Simulation summary

Experimentally, Cr (Im-3m) has a work function of 4.58 eV (zero-temperature intercept of linear fit in T). With AM05, we obtain for the (111) face of bcc chromium (film thickness 6.5 Å) an electron work function of 3.87 eV. With PBEsol, we obtain for the (110) surface of Heusler MnRh2Ge [Fm-3m] (8.5 Å film) an electron work function of 4.77 eV. Calculations on the (11-20) surface of WMo2C3 [P-6m2] (7.2 Å film) with r2SCAN yield an electron work function of 4.41 eV. With PBE, we obtain for an antimony atom occupying a sulfur lattice site ($\mathrm{Sb_{S}}$) in a sheet of InS (indium monosulfide) (x_Sb = 12.5%) (remark: doubtful) an electron work function of 5.92 eV. Calculations on the (10$\bar{1}$0) face of ordered Hf$_{0.5}$Zr$_{0.5}$C [R$\bar{3}$m] (film thickness 4.7 Å) with PBE yield an electron work function of 3.95 eV. With PBE, we obtain for a (10$\bar{1}$0)-oriented film of PdTe$_{2}$ (palladium ditelluride) (film thickness ~11 Å) an electron work function of 4.83 eV. With r2SCAN, we obtain for a (100)-oriented film of SrSnP (slab thickness of about 9 Å, indexed in the ordered cell, Sn atoms nearest the surface replaced with Ga) an electron work function of 3.14 eV. Calculations on the (110) surface of RuCoNiGe6 [Imm2] (13.1 Å film) with rev-vdW-DF2 yield an electron work function of 4.48 eV. Experiment gives the (001) surface of Ag (Fm-3m) a work function of 4.64 eV (fcc, single crystal, (001) face). Calculations on the (001) face of face-centered cubic silver (film thickness 16.0 Å) with PBEsol yield an electron work function of 4.40 eV. Calculations on the (110) surface of LaSb2 [Cmce] (6.6 Å film) with WC yield an electron work function of 3.63 eV. Calculations on the (001) surface of CoPt [C2/m] (13.3 Å film) with PBEsol yield an electron work function of 5.31 eV. With LDA, we obtain for the (11$\bar{2}$0) face of Ru$_{2}$PtNi [P3m1] (film thickness 4.0 Å) (remark: doubtful) an electron work function of 4.77 eV. Calculations on the (001) face of Co$_{2}$NiCu$_{2}$ [Immm] (film thickness 6.2 Å) with LDA yield an electron work function of 4.14 eV. With LDA, we obtain for a freestanding sheet of FeSe (iron selenide) (remark: doubtful) an electron work function of 4.39 eV. With PBEsol, we obtain for a freestanding sheet of SbTaSe$_{4}$ an electron work function of 5.39 eV. Measurements on LaFeSi (P4/nmm) find a work function of 3.2 eV (powder). With LDA, we obtain for the (100) face of LaFeSi [P4/nmm] (film thickness 10.1 Å) an electron work function of 3.43 eV. With PBEsol, we obtain for the (001) face of W$_{2}$MoSi$_{6}$ [C222] (film thickness 19.8 Å) an electron work function of 4.35 eV. With PBE, we obtain for the (100) face of ordered Ta$_{0.8}$Nb$_{0.2}$C [C2/m] (film thickness 18.3 Å) an electron work function of 4.19 eV. With PBE, we obtain for the (001) face of WGeSi [C2/m] (film thickness 12.1 Å) an electron work function of 4.71 eV. With PBEsol, we obtain for the (001) face of ordered W$_{0.5}$Mo$_{0.5}$ [Imma] (film thickness 4.4 Å) an electron work function of 4.56 eV. With r2SCAN, we obtain for the (010) surface of Ru2Pt [Immm] (7.6 Å film) an electron work function of 4.98 eV. With PBEsol, we obtain for the (110) face of Heusler FeCo$_{2}$Ge (film thickness 6.0 Å) an electron work function of 4.83 eV. Calculations on the (001) face of ThPd [Pnma] (film thickness 5.8 Å) with PBEsol yield an electron work function of 3.15 eV. Calculations on the (100) face of WIrO$_{4}$ [Cmmm] (film thickness 6.5 Å) with r2SCAN yield an electron work function of 5.94 eV.